With DFT-PBEsol, we obtain for a neutral Sc vacancy (site 3 of 3) in B-type Sc2O3 (C2/m) (45-atom cell) (remark: doubtful: the moment doesn't fit the electron count, so bands are partly filled on this k-mesh) a net spin moment of the cell of 2.876 μB and a largest spin moment on one atom of 0.390 μB. With DFT-PBEsol, we obtain for Al3PAs2 (#119) a theoretical widest gap near the Fermi level of 1.330 eV and a theoretical gap between filled and empty levels of 1.330 eV. Calculations on the (010) surface of PtNiSi2 (Pmc21) (11.7 Å film) with DFT-PBEsol (remark: doubtful: it includes the strain energy of another functional's geometry) yield a surface energy of 2.44 J/m². Calculations on FeCo2 (P-3m1) with rSCAN yield a density of states within about 0.2 eV of the Fermi level of 0.706 states/eV per atom, a mean Fermi velocity of 4.236 10⁵ m/s, a spin polarisation near the Fermi level of -61.98 % and a largest spin moment on one atom of 2.841 μB. Calculations on a neutral selenium-on-tungsten antisite defect (SeW) (site 1 of 3) in W3NbSe8 (#25) (24-atom cell, from the pure elements) with PET-MAD-S 1.6 (machine-learned potential) (remark: doubtful: it includes the strain energy of another functional's geometry) yield a formation energy of 4.76 eV. With DFT-r2SCAN, we obtain for Pb2Si4C5Ge (#8) a formation energy of 0.47 eV per atom. With DFT-PBE, we obtain for the (100) RuSeTe surface (#31) (7.9 Å film) a work function of 4.80 eV. Calculations on chlorine at the oxygen position (ClO) (site 1 of 2) in FeBi2ScO6 (#146) (4.17% Cl) with DFT-PBEsol (remark: not the ground state) yield a theoretical widest gap near the Fermi level of 0.834 eV and a theoretical gap between filled and empty levels of 0.000 eV. With PET-OMat-S (machine-learned potential), we obtain for TiHfSi2 (#31) a formation energy of -0.78 eV per atom. With PET-MAD-S 1.6 (machine-learned potential), we obtain for PbSiGe2 (R3m) an elastic constant C44 of 25.72 GPa. Calculations on antiperovskite Mn3GaC (Pm-3m) with AM05 yield a net magnetic moment of 0.83 μB per atom. In experiments on it, the saturation moment per atom is 0.852 μB (cubic perovskite, ferromagnetic cubic phase). With DFT-PBE, we obtain for Li3Au (#225) a density of states within about 0.4 eV of the Fermi level of 0.333 states/eV per atom. With DFT (LDA), we obtain for Al2AsSb (#160) a mean electron effective mass of 0.09 electron masses. With DFT-PBEsol, we obtain for the (0001) beta-tritin tetranitride surface (8.6 Å film) an ionization potential of 5.79 eV. Experiment gives Sn3N4 (Fd-3m) an ionisation energy of 5.9 eV (film). Calculations on a neutral Hg vacancy in KHgSb (P63/mmc) (24-atom cell) with DFT-PBEsol yield a theoretical gap between filled and empty levels of 0.000 eV. With SevenNet-l3i5 (machine-learned potential), we obtain for a neutral arsenic-on-cadmium antisite defect (AsCd) (4-fold site) in Cd2AsBr (#156) (36-atom cell, from the pure elements) a formation energy of 0.37 eV. Calculations on O3-potassium chromium disulfide with DFT-PBE yield a formation energy of -1.08 eV per atom. Calculations on the (010) surface of Si2P2S (Cmc21) (12.5 Å film) with DFT-PBEsol yield a surface energy of 0.74 J/m². Calculations on the (11-20) surface of CdHgSSe (R3m) (4.2 Å film) with HSEsol yield a theoretical band gap of 2.45 eV. With DFT-PBEsol, we obtain for zinc at the nickel position (ZnNi) in Al2NiCo (#10) (1 in 8) a lattice constant a of 4.179 Å, a lattice constant b of 2.699 Å, a lattice constant c of 4.651 Å, a mean distance from the doped site to its 12 nearest neighbours of 2.618 Å and a change in volume per atom of 0.944 %. With DFT-PBE, we obtain for PtPd2Fe (#69) a net magnetic moment of 1.00 μB per atom. With DFT-r2SCAN, we obtain for Zn2SSe (#156) a lattice constant a of 3.901 Å and a lattice constant c of 6.409 Å. With DFT-r2SCAN, we obtain for the (010) B3SbAs2 surface (#44) (20.9 Å film) a surface energy of 1.62 J/m². Calculations on the (110) surface of Ti2MnCo (P4/mmm) (8.3 Å film) with SevenNet-l3i5 (machine-learned potential) yield a surface energy of 1.83 J/m². Calculations on the (11-20) surface of Ga3PAsSb (P3m1) (8.1 Å film) with DFT (LDA) yield a theoretical band gap of 0.81 eV. Calculations on the (001) Al2Ga2GeO8 surface (#12) (15.2 Å film) with DFT (LDA) yield an ionization potential of 7.02 eV. With DFT (LDA), we obtain for the (001) face of Cu (copper) (#225) (5.4 Å film) a work function of 5.02 eV. In experiments on it, the work function is 4.6 eV (single crystal, (001) face). Calculations on TiGeO4 (#65) with DFT-r2SCAN yield a bulk modulus of 241 GPa. With DFT-PBE, we obtain for Sn2SiGe5 (Cm) a mean distance from Si to its 4 nearest neighbours of 2.492 Å and a mean distance from Ge to its 4 nearest neighbours of 2.575 Å. Calculations on phosphorus at the carbon position (PC) (site 4 of 6) in TiSiC2 (#156) (1 in 18) with HSEsol yield a theoretical widest gap near the Fermi level of 1.001 eV and a theoretical gap between filled and empty levels of 0.000 eV. Calculations on BiInSb6Te12 (#6) with PBE+D3 (remark: doubtful) yield a shear modulus (Hill average) of 17.47 GPa, a Young's modulus (Hill average) of 44.12 GPa and a Poisson's ratio (Hill average) of 0.262. With PBE+D3(BJ), we obtain for Sb2Te3 (diantimony tritelluride) (#166) a lattice constant a of 4.279 Å, a lattice constant c of 29.70 Å, a density of 6.624 g/cm³, a mean distance to the nearest neighbour of 3.037 Å and a mean spacing of the layers of 9.900 Å. Experimentally, it has a = 4.25 Å (hexagonal cell) and a density of 6.5 g/cm³ (300 K).